DFT results

| Crystal | Space group | System | Method | Result | expt. |
|---|---|---|---|---|---|
| SrO4 | P2/m | - | GGA-PBEsol | unit-cell parameter a 3.425 angstrom; lattice constant b 3.496 angstrom; lattice parameter c 6.123 angstrom; theoretical density 3.442 g cm⁻³; average nearest-neighbor distance ⟨d_NN⟩ 1.600 angstrom; angle between the a and c axes of the conventional cell 94.18 degrees | - |
| orthorhombic IrSn4 | Ccce, no. 68 | - | GGA-PBEsol | unit-cell parameter a 6.312 angstrom; lattice constant b 11.46 angstrom; lattice parameter c 6.254 angstrom; theoretical density 9.794 g cm⁻³; average nearest-neighbor distance ⟨d_NN⟩ 2.739 angstrom; average distance between Sn and its 9 nearest neighbours 3.100 angstrom | - |
| lautite (CuAsS) | - | - | r²SCAN | unit-cell parameter a 11.34 angstrom; lattice constant b 3.770 angstrom; lattice parameter c 5.409 angstrom; theoretical density 4.899 g cm⁻³; average nearest-neighbor distance ⟨d_NN⟩ 2.270 angstrom; average distance between Cu and its 4 nearest neighbours 2.308 angstrom | a = 11.356, b = 3.754, c = 5.453 Å (diffraction, on the paper's own axes); CuAsS (lautite, Pna21): density 4.9 g/cm³ (measured) |
| NbVMo2B4 | Amm2 | - | r²SCAN | unit-cell parameter a 6.149 angstrom; lattice constant b 3.170 angstrom; lattice parameter c 8.437 angstrom; theoretical density 7.653 g cm⁻³; average nearest-neighbor distance ⟨d_NN⟩ 2.066 angstrom; average distance between Mo and its 7 nearest neighbours 2.357 angstrom | - |
| pyrite PdSe2 | - | - | GGA-PBEsol | unit-cell parameter a 6.153 angstrom; theoretical density 7.538 g cm⁻³; average nearest-neighbor distance ⟨d_NN⟩ 2.492 angstrom; average distance between Pd and its 6 nearest neighbours 2.571 angstrom | PdSe2 (distorted pyrite-type orthorhombic, Pbca): density 6.77 g/cm³ |
| orthorhombic Sr2Y2Cu2SeSTe4 | Amm2, no. 38 | - | r²SCAN | unit-cell parameter a 10.67 angstrom; lattice constant b 4.257 angstrom; lattice parameter c 14.37 angstrom; theoretical density 5.609 g cm⁻³; average nearest-neighbor distance ⟨d_NN⟩ 2.690 angstrom; average distance between Cu and its 4 nearest neighbours 2.561 angstrom | - |
| PtAg5 | P4/mmm | - | r²SCAN | unit-cell parameter a 2.865 angstrom; lattice parameter c 12.33 angstrom; theoretical density 12.05 g cm⁻³; average nearest-neighbor distance ⟨d_NN⟩ 2.854 angstrom; average distance between Ag and its 12 nearest neighbours 2.884 angstrom | - |
| trigonal ZrSeTe | P-3m1, no. 164 | - | r²SCAN+D3(BJ) | unit-cell parameter a 3.889 angstrom; lattice parameter c 12.95 angstrom; theoretical density 5.830 g cm⁻³; average nearest-neighbor distance ⟨d_NN⟩ 2.759 angstrom; average distance between Zr and its 6 nearest neighbours 2.797 angstrom | - |
| rhombohedral TaRhCuNi3 | R3m, no. 160 | - | r²SCAN | unit-cell parameter a 4.686 angstrom; lattice parameter c 11.43 angstrom; theoretical density 12.00 g cm⁻³; average nearest-neighbor distance ⟨d_NN⟩ 2.461 angstrom; average distance between Ni and its 6 nearest neighbours 2.340 angstrom | - |
| orthorhombic MoIr2Co | Ama2, no. 40 | - | r²SCAN | unit-cell parameter a 4.333 angstrom; lattice constant b 9.415 angstrom; lattice parameter c 5.379 angstrom; theoretical density 16.32 g cm⁻³; average nearest-neighbor distance ⟨d_NN⟩ 2.624 angstrom; average distance between Mo and its 12 nearest neighbours 2.690 angstrom | - |
| Ni3GaTe2 | - | sheet | r²SCAN+D3(BJ) | unit-cell parameter a 3.934 angstrom; average nearest-neighbor distance ⟨d_NN⟩ 2.445 angstrom; height difference Δz between the highest and lowest atoms 4.995 angstrom | - |
| hexagonal CaFe2Ni3 | P6/mmm, no. 191 | - | r²SCAN | unit-cell parameter a 5.079 angstrom; lattice parameter c 3.813 angstrom; theoretical density 6.390 g cm⁻³; average nearest-neighbor distance ⟨d_NN⟩ 2.493 angstrom; average distance between Fe and its 6 nearest neighbours 2.405 angstrom | - |
| hexagonal HfCuGa | P6_3/mmc, no. 194 | - | r²SCAN | unit-cell parameter a 4.195 angstrom; lattice parameter c 6.287 angstrom; theoretical density 10.81 g cm⁻³; average nearest-neighbor distance ⟨d_NN⟩ 2.577 angstrom; average distance between Hf and its 14 nearest neighbours 2.924 angstrom | - |
| tetragonal TiRh4Zn2Al | P4/mmm, no. 123 | - | r²SCAN | unit-cell parameter a 4.236 angstrom; lattice parameter c 6.038 angstrom; theoretical density 9.459 g cm⁻³; average nearest-neighbor distance ⟨d_NN⟩ 2.593 angstrom; average distance between Zn and its 8 nearest neighbours 2.601 angstrom | - |
| SnZnS2 | - | 2D form | r²SCAN+rVV10 | unit-cell parameter a 3.809 angstrom; average nearest-neighbor distance ⟨d_NN⟩ 2.413 angstrom; height difference Δz between the highest and lowest atoms 4.559 angstrom | - |
| HfRh | Pm-3m | - | GGA-PBEsol | unit-cell parameter a 3.240 angstrom; theoretical density 13.74 g cm⁻³; average nearest-neighbor distance ⟨d_NN⟩ 2.806 angstrom; average distance between Rh and its 8 nearest neighbours 2.806 angstrom | a = 3.227 Å (experimental value quoted from Pearson's Handbook) |